Simulation summary

formula	symmetry	system	functional	remark	calculated band gap [eV]	experimental value
Ga5Al2SbAs6	R3m, no. 160	under uniaxial strain of +3% in the [11-20] direction	rev-vdW-DF2	-	0.00	-
SrLaPt2Zn2	P-3m1, no. 164	-	HSE06	-	0.00	-
Mg4HgZnO6	P-3m1	-	B1WC	-	2.43	-
TaPd	P4/nmm, no. 129	+1.6% uniaxial deformation along [100], cell otherwise fixed	HSE06	-	0.00	-
CsRbZnTe	I-4m2	-	HSE06	-	2.38	-
Cs2BiOF5	I4mm, no. 107	-	HSE06	-	3.65	-
α-PbO2-type GeO2	Pbcn, no. 60	ε_biax = +1.5% in the (001) plane	HSE06	-	3.80	unstrained GeO2 (rutile, P42/mnm): band gap = 4.6 eV (single crystal, spectroscopic ellipsometry)
TiNi2Cu	I-4m2, no. 119	-	HSE12s	-	0.00	-
BaAu4Sb	F-43m	-	HSE06	-	0.00	-
Sn4TiS4Se6	P3m1, no. 156	-	r2SCAN0	-	2.02	-
Pt2B	P63/mmc, no. 194	-	HSE06	-	0.00	-
CaNa2S2	P-3m1, no. 164	-	PBEsol+D3(BJ)	-	3.07	-
B3As2Sb	P-4m2, no. 115	-	PBEsol	-	0.54	-
ScTiW4	F-43m, no. 216	at the lattice parameters of ScTiFe4	r2SCAN+rVV10	-	0.00	-
CsNaCdS2	I-4m2	-	BLYP	-	1.55	-
Hg2Te2Se3S	Cm, no. 8	ε_biax = +0.75% in the (001) plane	CAM-B3LYP+SOC	-	3.44	-
BiSCl	P3m1, no. 156	at the lattice parameters of BiSBr	RS-DDH+SOC	-	1.99	unstrained BiSCl (Pnma): band gap = 1.9 eV (powder)
Ta3NbTi2C6	P3m1, no. 156	-	HSE06	-	0.00	-
Ti6O	P-31m, no. 162	under uniaxial strain of +3.6% in the [0001] direction	r2SCAN-L	-	0.00	-
NaCl-type MgTe	-	-	B1WC	-	1.25	MgTe (F-43m): band gap = 3.67 eV (2 K)
FePd2Cu	P4/mmm, no. 123	under uniaxial strain of -1.5% in the [001] direction	HISS	doubtful: it relaxed to a cell whose proportions differ from the given one's by over 8%	0.00	-
Sr2SH2	I4/mmm, no. 139	-	LDA (VWN)	-	2.40	-
Be5CdTe6	P31m, no. 157	-	HISS+SOC	-	2.69	-
GaIn4N5	Imm2, no. 44	-	M06-SX	-	0.98	Ga0.2In0.8N (alloy, P63mc): band gap = 0.98 eV (film, 10 K, photoluminescence)
CdHgS2	P-4m2, no. 115	under an applied pressure of 2 GPa	r²SCAN	-	0.63	-
o-HfO2	Pca21, no. 29	-	GW (G0W0@r2SCAN)	-	6.21	HfO2 (monoclinic, P21/c): band gap = 6.0 eV (approximate)
Ba2CaAl	P4mm, no. 99	at the lattice parameters of Sr2CaAl	r²SCAN	-	0.00	-
LuBiO3	R-3, no. 148	under an applied pressure of 6 GPa	r²SCAN	-	2.94	-
Rb2In2PbSn	P4mm, no. 99	shear strain of +3.6% between the [001] and [110] directions	r2SCAN+rVV10	-	0.00	-
WRu3	P4/mmm, no. 123	-	r²SCAN	-	0.00	-
Ag3Sb	Pmmn, no. 59	under biaxial strain of +2.25% in the (010) plane, other dimensions fixed	HSE06	-	0.00	unstrained Ag3Sb (phase not stated): band gap = 0 eV (metallic, no gap)
Li3TaS4	P-43m, no. 215	-	DD-RSH-CAM	-	5.78	-